First-principles data

* 3R-MoSSe, +1.5% biaxial strain in the (0001) plane: HSE06+D3(BJ) calculated smallest direct gap 1.852 eV
* Ag₂GeSiS₄ (Fmm2): rMS-RPBEl calculated smallest direct gap 1.323 eV
* Sr₂GeO₄ (Ama2): hybrid DFT (HSE06) calculated smallest direct gap 4.971 eV
* KNaPb2Br6 (R3), +2.4% uniaxial strain along [1-100], other dimensions held: DFT-PBEsol calculated smallest direct gap 2.647 eV
* NaLiBe₂P₂ (P-3m1), on the lattice of NaLiBe2As2: DFT-PBEsol calculated smallest direct gap 1.973 eV
* beta-PbO₂ (P4₂/mnm), -1.2% biaxial strain in the (100) plane: HSE12s calculated smallest direct gap 1.208 eV, energy relative to the unstrained cell 2.473 meV/atom, mean in-plane stress, positive in tension -2.459 GPa
* zircon-type CaCrO₄, at 2.5 GPa: DFT-PBEsol calculated smallest direct gap 2.205 eV
* NaAlS₂ (R3m): TASK calculated smallest direct gap 4.728 eV
* ScAl₂N₃ (P-6m2), -1.5% uniaxial strain along [1-100]: rSCAN calculated smallest direct gap 3.098 eV
* SrCaNI (P-6m2): HSEsol calculated smallest direct gap 3.077 eV
* Na₂AgBi (Cmcm): TASK calculated smallest direct gap 1.608 eV
* BaSr₂S₃ (P-3m1): GLLB-SC calculated smallest direct gap 4.983 eV
* rhombohedral Al₄C₃, +5.4% shear strain between [0001] and [11-20]: hybrid DFT (HSE06) calculated smallest direct gap 2.826 eV, energy relative to the unstrained cell 12.04 meV/atom, shear stress 6.238 GPa
* InSBr (Pmn21): HSE06+D3 calculated smallest direct gap 2.783 eV
* CaZn₂Ga₂N₄ (Cm): hybrid DFT (HSE06) calculated smallest direct gap 2.176 eV
* Be₂Mg₂Se₃Te (R3m), -1% uniaxial strain along [1-100]: hybrid DFT (HSE06) calculated smallest direct gap 1.946 eV
* Lu2Sc2InN5 (R3m): DFT-PBEsol calculated smallest direct gap 1.076 eV
* Ba2LaNbO6 (R-3): DD-PBE0 calculated smallest direct gap 5.214 eV
* AgAlO₂ (Pna2₁), -3.6% biaxial strain in the (001) plane: DFT (r2SCAN) calculated smallest direct gap 1.469 eV
* Bi2O2Se (I4/mmm), +1.2% shear strain between [100] and [001]: DFT (r2SCAN) calculated smallest direct gap 1.765 eV
* Cu2ZnZrS2Te2 (Fmm2), at 4 GPa: DFT (r2SCAN) calculated smallest direct gap 1.115 eV
* K2TeBr3Cl3 (Cm): DFT-PBEsol calculated smallest direct gap 2.538 eV
* BiAuTe₂ (R-3m): r2SCAN0 calculated smallest direct gap 2.341 eV
* Cu₂GaAlS₃Se (P1), on the lattice of Cu2InAlS3Se: hybrid DFT (HSE06) calculated smallest direct gap 2.109 eV
* La₃CuSnSe₇ (P6₃), +2.4% biaxial strain in the (0001) plane, other dimensions held: DFT (LDA) calculated smallest direct gap 1.399 eV
* NaAgHgSiTe₄ (I-4): hybrid DFT (HSE06) calculated smallest direct gap 1.498 eV
* Rb₂PbCd₂Se₄ (C2/m), +3% uniaxial strain along [010], other dimensions held: hybrid DFT (HSE06) calculated smallest direct gap 2.689 eV
* YN (P6₃/mmc): M06-2X calculated smallest direct gap 4.643 eV; vs experimental value: YN (Fm-3m): smallest direct gap 1.45 eV (powder, optical absorption edge)
* CdSO₄ (Cmcm): DFT (LDA) calculated smallest direct gap 3.627 eV
* GaAl2As2Sb (I-4m2): GW (G0W0 from PBEsol) calculated smallest direct gap 1.735 eV
* Rb₂TeSOF₄ (Cm): DD-RSH-CAM+SOC calculated smallest direct gap 5.930 eV
* AgCuGa₂O₄ (P-6m2): GLLB-SC calculated smallest direct gap 2.265 eV